DFT results

wurtzite ZnSe in P63mc by HSE03 -> calculated band gap 2.35 eV [measured: band gap 2.8 eV (wurtzite)]
aluminum nitride by GW (G₀W₀@PBE) -> calculated band gap 5.77 eV [measured: band gap 6.2 eV (adamantine, 300 K)]
MoSSe, sheet, -2% biaxial strain in its plane by PBE0@PBE -> calculated band gap 2.85 eV
GeSi$_{2}$O$_{6}$ in C2 by PBE+D3(BJ) -> calculated band gap 4.60 eV
wurtzite BeTe in P63mc, -0.75% biaxial strain in the (0001) plane by GW (G₀W₀@PBEsol) (remark: doubtful: the step to a band edge, which was taken from another method's bands, may not hold here) -> calculated band gap 2.86 eV [measured: unstrained BeTe (F-43m): band gap 2.8 eV (indirect)]
In$_{2}$Al$_{2}$PSb$_{3}$ in R3m by DFT-PBEsol -> calculated band gap 0.00 eV
SnGeSi$_{4}$ in P3m1 by rSCAN -> calculated band gap 0.36 eV
rock-salt beryllium oxide by GW (G₀W₀@PBE) -> calculated band gap 10.70 eV [measured: BeO (wurtzite, P63mc): band gap 10.63 eV (77 K, direct)]
Ga$_{2}$PAs in P3m1, at 1.5 GPa by WC -> calculated band gap 0.86 eV [measured: Ga2PAs (alloy, F-43m) at ambient pressure: band gap 2.0 eV (300 K)]
wurtzite CdS in P63mc by DFT-HSE06 -> calculated band gap 1.96 eV [measured: band gap 2.4 eV (bulk)]
AlCu in P4/nmm by rSCAN -> calculated band gap 0.00 eV [measured: AlCu (C2/m): band gap 0 eV (metallic, no gap)]
SnSSe in R3m by HSE06@PBE -> calculated band gap 1.24 eV [measured: SnSSe (alloy, P-3m1): band gap 1.59 eV (nanostructure, diffuse reflectance)]
NbBGe$_{2}$ in R3m, at 15 GPa by DFT-PBEsol -> calculated band gap 0.00 eV
aluminum sulfide in C2/m by DFT-PBE -> calculated band gap 1.70 eV [measured: Al2S3 (P61): band gap 4.1 eV]
Mg$_{2}$ZnCl$_{6}$ in C2/m, +2% biaxial strain in the (001) plane, other dimensions held by HSE06@PBE -> calculated band gap 5.93 eV
InGaSe$_{2}$, atomically thin sheet by HSE06@PBE -> calculated band gap 2.49 eV